At the vdW-DF-cx level, ordered Sn0.5Si0.5O2 (space group C2) (under biaxial strain of +3% in the (100) plane) shows a CBM effective mass of 0.67 m₀.
At the DFT (PBEsol) level, cubic ZrN shows an atomic volume of 11.8 Å³ per atom. In experiments on it, the volume is 11.99 Å³/atom (diffraction).
According to DFT (LDA), ordered Ba0.5Sr0.5HfO3 (space group P4/mmm) (P = 12 GPa) has an a-axis length of 4.022 Å, a c-axis length of 8.042 Å, a calculated density of 8.655 g/cm³ and a nearest-neighbor distance averaged over all atoms of 2.169 Å.
According to vdW-DF-C09, wurtzite GaSb (space group P63mc) has an atomic volume of 29.3 Å³ per atom.
At the DFT (PBEsol) level, ordered LiTa0.5Nb0.5O3 (space group R3) shows an a-axis length of 5.201 Å, a c-axis length of 14.19 Å, a calculated density of 5.753 g/cm³ and a nearest-neighbor distance averaged over all atoms of 1.948 Å.
At the r2SCAN+D3(BJ) level, CdAl2SnO6 (space group P-3m1) (under biaxial strain of -0.75% in the (0001) plane) shows a theoretical Eg of 0.00 eV.
According to DFT (PBE), Bi2FeAlO6 (space group R3) (under uniaxial strain of -1% in the [0001] direction) (remark: not the ground state) has a largest atomic spin magnetic moment of 4.133 μ_B.
At the PBEsol+SOC level, RbCl (space group P63/mmc) shows a theoretical Eg of 4.53 eV. Experiment gives RbCl (rocksalt, Fm-3m) a band gap of 8.2 eV (80 K, direct, Γ15(3/2)-Γ1 interband threshold, optical absorption).
At the SevenNet-0 (machine-learned potential) level, Ba3ZrTi2O9 (space group P4/mmm) (under biaxial strain of -1.5% in the (100) plane) shows an atomic volume of 13.7 Å³ per atom.
At the DFT (r2SCAN) level, ordered W0.375Mo0.625N (space group P-6m2) shows an atomic volume of 10.1 Å³ per atom.
At the DFT (LDA) level, GaB5N4As2 (space group P3m1) (P = 2 GPa) shows an atomic volume of 10.6 Å³ per atom.
According to PBE+D3(BJ), ReSSe (space group P-1) (under biaxial strain of -2% in the (001) plane) has a hole conductivity effective mass (directional harmonic mean) of 0.952 m₀, an energy difference ΔE with respect to the unstrained lattice of 13.60 meV atom⁻¹ and an average in-plane normal stress (+ tensile, − compressive) of -5.813 GPa.